GW (G0W0 from PBEsol) gives ordered Ge0.5Sn0.5C in P-6m2 a calculated smallest valence-to-conduction band gap at the same k-point of 1.884 eV.
GW (G0W0 from PBE) gives GeSi2 in C2/m (+3% [100] uniaxial strain) a calculated smallest valence-to-conduction band gap at the same k-point of 0.738 eV.
GGA-PBEsol predicts that ordered Hf0.25Ti0.75O2 in C2/m has a calculated smallest valence-to-conduction band gap at the same k-point of 1.895 eV.
LDA predicts that Y3InS3Se3 in R3m (in the unit cell of Bi3InS3Se3) has a calculated smallest valence-to-conduction band gap at the same k-point of 1.694 eV.
LDA gives SrAgSF in P4/nmm (-1.2% [001] uniaxial strain) a calculated smallest valence-to-conduction band gap at the same k-point of 1.130 eV.
PBE+D3 gives ordered Cs0.5K0.5F in P4/mmm (in the unit cell of CsRbF2) a calculated smallest valence-to-conduction band gap at the same k-point of 5.038 eV.
GLLB-SC predicts that an ultrathin sheet of Sn3Se4S2 has a calculated smallest valence-to-conduction band gap at the same k-point of 2.237 eV.
GGA-PBEsol gives trechmannite (AgAsS2) ((0001) biaxial strain, ε = -2%) a calculated smallest valence-to-conduction band gap at the same k-point of 1.161 eV. In the lab, unstrained AgAsS2 (phase not stated) shows a smallest direct gap of 2.14 eV (293 K, photoconductivity spectral maximum).
AM05 predicts that Na3BaLuSe4 in P-43m has a calculated smallest valence-to-conduction band gap at the same k-point of 2.710 eV.
LDA gives 6H-SiC in P63mc (relaxed from P63mc) a calculated smallest valence-to-conduction band gap at the same k-point of 3.084 eV. In experiments on SiC (cubic, F-43m), the smallest direct gap is 6.0 eV (300 K).
PBE0@PBE predicts that tetragonal K2SnBr6 ((001) biaxial strain, ε = -2.4%) has a calculated smallest valence-to-conduction band gap at the same k-point of 3.385 eV.
r2SCAN+D4 predicts that BiSbTe3 in R3m has a calculated smallest valence-to-conduction band gap at the same k-point of 0.515 eV.
r2SCAN+D3(BJ) predicts that ordered InSe0.75S0.25 in P3m1 (+4.5% shear, axes [11-20] and [0001]) has a calculated smallest valence-to-conduction band gap at the same k-point of 0.925 eV.
GGA-PBEsol gives CsGeCl3 in R3m a calculated smallest valence-to-conduction band gap at the same k-point of 1.000 eV.
HSE06@PBE gives Hf2Sn2S7Se in Cm ((001) biaxial strain, ε = +2%) a calculated smallest valence-to-conduction band gap at the same k-point of 0.950 eV.
r²SCAN predicts that Li2BiNbO6 in Fm-3m (on the lattice of Li2TaNbO6) has a calculated smallest valence-to-conduction band gap at the same k-point of 2.194 eV.
HSE06@PBE gives Ga2AlPAs2 in C2 ((001) biaxial strain, ε = +2.25%) a calculated smallest valence-to-conduction band gap at the same k-point of 1.758 eV.
HSE06@PBE gives Ge2CO6 in C2 ((001) biaxial strain, ε = +0.8%) a calculated smallest valence-to-conduction band gap at the same k-point of 5.750 eV.
r²SCAN predicts that an ultrathin sheet of MoSeTe (remark: doubtful: the gap is so narrow that the bands may be crossed or inverted) has a calculated smallest valence-to-conduction band gap at the same k-point of 0.204 eV.
PBEsol+D3(BJ) predicts that Cs2ClBr in P4/mmm (+1.5% biaxial strain in the (001) plane) has a calculated smallest valence-to-conduction band gap at the same k-point of 4.692 eV.
mBJ gives Mg3Zn2O5 in I4/mmm a calculated smallest valence-to-conduction band gap at the same k-point of 5.236 eV.
GLLB-SC predicts that AlBN2 in P3m1 (-4.5% biaxial strain in (0001), no Poisson relaxation) has a calculated smallest valence-to-conduction band gap at the same k-point of 6.549 eV.
GGA-PBEsol gives ordered MoSe1.5Te0.5 in P3m1 (+0.75% [0001] uniaxial strain) a calculated smallest valence-to-conduction band gap at the same k-point of 1.121 eV. In experiments on MoSe1.5Te0.5 (alloy, P63/mmc), the optical gap is 1.42 eV (1 layer, photoluminescence peak).
WC predicts that TlPbI3 in Pm-3m has a calculated smallest valence-to-conduction band gap at the same k-point of 1.257 eV. As measured, TlPbI3 (Cmcm) has a band gap of 2.25 eV (single crystal).